TlSmO2 (space group R-3m) / HSE06 hybrid DFT (remark: 4f levels left out) / calculated band gap 2.48 eV
delafossite CuScO2 (space group #166) / HSE06 hybrid DFT / calculated band gap 3.63 eV [observed: optical gap = 3.88 eV (3-layer polytype, powder, UV-vis absorption spectra)]
Bi1 In1 S1 Se2 (space group #160) / HSE06 hybrid DFT / calculated band gap 1.28 eV
Na1 Sb1 Te2 (space group #166) / HSE06 hybrid DFT / calculated band gap 1.13 eV [observed: Na1 Sb1 Te2 (alloy, Fm-3m): band gap = 0.47 eV]
Nb1 O5 Te1 Tl1 (space group #9) / DD-r2SCANH with spin-orbit coupling / calculated band gap 4.90 eV
malayaite (CaSnSiO5) / DD-r2SCANH with spin-orbit coupling / calculated band gap 7.10 eV
TlLaTe2 (space group R-3m) / evGW0 / calculated band gap 1.62 eV
K3 Rh1 Sn1 (space group #129) / DFT (PBEsol) / calculated band gap 0.00 eV
Na3H(OH)2 (space group Cm) / GW (G0W0 from r2SCAN) / calculated band gap 6.76 eV
Bi1 Br2 Cl1 (space group #62) / HSE06 hybrid DFT / calculated band gap 3.60 eV
Li1 Sc1 Se2 (space group #156) / HSE06 hybrid DFT / calculated band gap 2.36 eV
Cl4 Li1 Tl1 (space group #82) / G0W0 with spin-orbit coupling / calculated band gap 4.94 eV